Calculated properties

When a neutral interstitial hydrogen atom in Cd3Mg2S3Te2 (Cm, monoclinic) (relative to the pure elements, supercell of 30 atoms) is calculated with LDA (remark: doubtful: it includes the strain energy of another functional's geometry), the formation energy is 0.7 eV.
We ran GAM on WCoSr2O6 (P2_1/c, monoclinic) and found that its density of states within about 0.4 eV of the Fermi level is 0.330 states/eV per atom, its spin polarisation near the Fermi level is -99.88 % and its largest spin moment on one atom is 2.627 μB. Experimentally, it has an ordered moment of 2.35 μB (powder, for Co, 4 K, neutron diffraction).
When GaAl2Cu5 (Fmmm, orthorhombic) is calculated with PBEsol, the density is 7.359 g/cm³, the mean distance to the nearest neighbour is 2.510 Å and the mean distance from Al to its 12 nearest neighbours is 2.644 Å.
We ran HSE06 on Mn2Rb3Br7 (I4/mmm, tetragonal) (remark: not the ground state) and found that its calculated band gap is 3.1 eV.
We ran HSE06 on the (11-20) surface of La2PTe (R3m) (8.5 Å film) and found that its density of states within about 0.2 eV of the Fermi level is 0.372 states/eV per atom.
We ran optB88-vdW on substitutional vanadium on the titanium site in MoTiGe4 (C2/m, monoclinic) (1 out of 6) and found that its density of states within about 0.4 eV of the Fermi level is 0.390 states/eV per atom.
We ran LAK on PdPtZr2 (Pmn2_1, orthorhombic) and found that its calculated band gap is 0.0 eV.
We ran MEAM (force field) on Ni5CoFe6Mn3 (Cm, monoclinic) and found that its volume is 12 Å³ per atom.
When a neutral Li-on-Te antisite (next to 2 Bi, 3 Li and 1 Y) in Li2YBiTe4 (P2/m) (32-atom cell) is calculated with r2SCAN+D3(BJ), the net spin moment of the cell is 1 μB and the largest spin moment on one atom is 0.211 μB.
We ran GAM on Ga substituting for Si (site 10 of 10) in SnSi10C (Pm) (1 in 40) (remark: doubtful: it includes the strain energy of another functional's geometry) and found that its substitution energy is 0.8 eV.
When Ni4BC (I422) is calculated with LDA (remark: doubtful: it includes the strain energy of another functional's geometry), the energy of mixing from Ni2B and Ni2C in the I4/mcm structure is -5.762 meV/atom.
We ran MS-B86bl on substitutional bismuth on the tin site in ordered Si0.5Ge0.25Sn0.25 (Imm2, orthorhombic) (1 out of 8) and found that its density of states within about 0.4 eV of the Fermi level is 0.169 states/eV per atom.
When the (110) surface of Ti2NbZn3 (P4/mmm) (6.0 Å film) is calculated with PET-MAD-S 1.6 (machine-learned potential), the surface energy is 2.0 J/m².
When MgZn2Al3Sb3Te3 (Cm) is calculated with PBEsol, the static dielectric constant is 12.
When BiTiSe2 (P-6m2, hexagonal) is calculated with HSE06 (remark: doubtful: it includes the strain energy of another functional's geometry), the formation energy is -0.9 eV per atom.
We ran r2SCAN+D4 on the (11-20) TlAgO2 surface (R-3m, rhombohedral) (t_film = 6.9 Å) and found that its ionization potential is 5.4 eV.
When substitutional chlorine on the oxygen site in MoK3O3F3 (R3, rhombohedral) (1 out of 12) is calculated with r2SCAN+rVV10 (remark: doubtful: the result may have an error that comes from the set-up or the analysis), the largest spin moment on one atom is 0.503 μB.
When a (110)-oriented film of InNiY2 (~7 Å thick, indexed on the ordered crystal's axes, outermost In replaced by Ga) is calculated with r²SCAN, the work function is 3.3 eV.
When a neutral calcium vacancy defect in PdCaAs2 (P2_1/m, monoclinic) (32 atoms/cell) is calculated with r²SCAN, the density of states within about 0.4 eV of the Fermi level is 0.373 states/eV per atom.
When AlFe2 (I4_1/amd, tetragonal) is calculated with HSE06, the density of states within about 0.4 eV of the Fermi level is 0.342 states/eV per atom, the spin polarisation near the Fermi level is -23.49 % and the largest spin moment on one atom is 2.966 μB.
When AlBaGe (P6_3/mmc, hexagonal) is calculated with vdW-DF3-opt2, the density of states within about 0.4 eV of the Fermi level is 0.518 states/eV per atom.
When substitutional tantalum on the vanadium site (site 1 of 3) in NiVNb (Amm2, orthorhombic) (1 out of 12) is calculated with PBEsol, the substitution energy is 0.7 eV.
We ran PBEsol on a neutral titanium antisite on the palladium site in PdTi5 (P4/mmm, tetragonal) (24-atom host supercell, Ti-rich regime) and found that its formation energy is 1.0 eV.
When PtScMg (Pnma, orthorhombic) is calculated with r2SCAN-L, the density of states within about 0.4 eV of the Fermi level is 0.650 states/eV per atom.